First-principles data

According to DFT-r2SCAN, neutral hydrogen at an interstitial site (H_i) in TaAu4 [C2/m] (calculated in a cell of 30 atoms) has a maximum atomic displacement in the host lattice of 0.227 Å.

At the DFT-r2SCAN level, Na6AsPS8 [Pm] shows a ΔEf of -0.95 eV/atom.

According to rMGGAC, SrMg2Rh2 [P4/mbm] has a mean density of states in a window of roughly ±0.2 eV centred on EF of 0.328 states/eV per atom.

At the DFT (LDA) level, ZrBr2I2 [C2/c] (remark: doubtful: it includes the strain energy of another functional's geometry) shows a ΔEf of -1.51 eV/atom.

According to r2SCAN+D3(BJ)-ATM, Ga2S2Te [I41md] has a calculated largest energy gap near the Fermi level of 2.476 eV and a calculated HOMO-LUMO energy gap ΔEHL of 2.476 eV.

According to DFT-PBEsol, the (0001) facet of Pt2Cu [R-3m] (13.2-Å-thick slab) has a surface energy of 1.19 J m-2.

At the DFT-PBEsol level, a (100) film of YAu (about 11 Å thick, with Co for the outermost Au) shows a mean nearest-neighbour distance of 2.795 Å, a z_max − z_min of the atomic positions of 8.975 Å and a distance from a substituted site to the nearest host atom in the film of 2.510 Å.

At the DFT-r2SCAN level, Si substituting for Ga (site 6 of 6) in Ga6AlP2As5 [Cm] (1 in 12) shows a cell parameter a of 17.11 Å, a b-axis length of 4.023 Å, a lattice parameter c of 9.649 Å, an average of the 4 shortest interatomic distances from the doping site of 2.385 Å and a per-atom volume change ΔV/V0 of 0.104 %.

According to DFT-r2SCAN, aluminum substituting for tin (Al_Sn) (next to 3 Ge and 1 Si) in ordered Sn0.125Ge0.4375Si0.4375 [Pm] (sublattice concentration 1/4) has a cell parameter a of 6.933 Å, a b-axis length of 3.942 Å, a lattice parameter c of 13.22 Å, an average of the 4 shortest interatomic distances from the doping site of 2.461 Å and a per-atom volume change ΔV/V0 of -1.306 %.

At the DFT-PBEsol level, a neutral indium-site vacancy (V_In) in InAsO4 [I41/amd] (calculated in a cell of 36 atoms) (remark: doubtful) shows a net spin magnetisation per cell of 2.997 Bohr magnetons.

According to DFT-PBEsol, BaUO4 [Pbcm] has a cell parameter a of 5.761 Å, a b-axis length of 8.076 Å and a lattice parameter c of 8.181 Å. In experiments on it, a = 5.76, b = 8.14, c = 8.23 Å (on the paper's own axes).

At the PET-MAD-S 1.6 (machine-learned potential) level, a neutral germanium-site vacancy (V_Ge) (site 2 of 2) in Si3CGe2 [P3m1] (vs. pure elements, 24 atoms/cell) shows a ΔEf of 2.39 eV.

At the MACE-MPA-0 (machine-learned potential) level, oxygen substituting for nitrogen (O_N) in ScHfN2 [P63/mmc] (sublattice concentration 1/16) shows a substitution energy E_sub of -1.83 eV.

According to PET-OMat-S (machine-learned potential), bromine substituting for silicon (Br_Si) in C40 CrSi2 (sublattice concentration 1/18) has a substitution energy E_sub of 4.89 eV.

At the TM level, Co [P6/mmm] shows a mean density of states in a window of roughly ±0.2 eV centred on EF of 0.649 states/eV per atom, a ⟨vF⟩ of 3.801 10⁵ m/s, a spin polarization near EF of -55.64 % and a maximum local spin moment of 1.711 Bohr magnetons. As measured, Co (P63/mmc) has an ordered moment of 1.71 μB (powder, for Co).

According to DFT-HSE06, the (100) surface of Nb2WSi2 [P4/mbm] (9.8 Å film) has a mean density of states in a window of roughly ±0.2 eV centred on EF of 0.395 states/eV per atom.

At the r2SCAN+SOC level, the (100) facet of VTaC2 [C2/m] (19.4-Å-thick slab) (remark: doubtful: it includes the strain energy of another functional's geometry) shows a surface energy of 1.48 J m-2.

According to DFT-HSE06, the (100) facet of SrMgSi [Pnma] (7.7-Å-thick slab) has a conduction band minimum below the vacuum level of 3.15 eV.

At the DFT-r2SCAN level, a neutral antimony antisite on the gold site (Sb_Au) in AuAgSb [F-43m] (calculated in a cell of 24 atoms) shows a mean density of states in a window of roughly ±0.4 eV centred on EF of 0.337 states/eV per atom.

According to DFT-PBEsol, KCaAs [P4/nmm] has a lowest zone-center optical phonon frequency (negative if imaginary) of 48.71 cm⁻¹, an orientationally averaged electronic relative permittivity εr,∞ of 5.925 and a directionally averaged long-wavelength refractive index of 2.434.

At the DFT (LDA) level, an ultrathin sheet of Fe2Ga2S5 [P63/mmc] (1-layer slab) (remark: not the ground state) shows a magnetization M of 0.77 μB/atom.

According to DFT-r2SCAN, a neutral aluminum-site vacancy (V_Al) (next to 6 Al, 3 W and 3 Zr) in Zr3W3Al2C4 [P3m1] (calculated in a cell of 48 atoms) has a mean density of states in a window of roughly ±0.4 eV centred on EF of 0.475 states/eV per atom.

According to HSEsol, a neutral Se interstitial in Mg2Pb5S4Se3 [R3m] (42-atom cell) has a calculated largest energy gap near the Fermi level of 0.796 eV and a calculated HOMO-LUMO energy gap ΔEHL of 0.796 eV.

According to DFT-r2SCAN, TaFeIrAl [I-4m2] has a mean density of states in a window of roughly ±0.4 eV centred on EF of 0.370 states/eV per atom and a maximum local spin moment of 1.910 Bohr magnetons.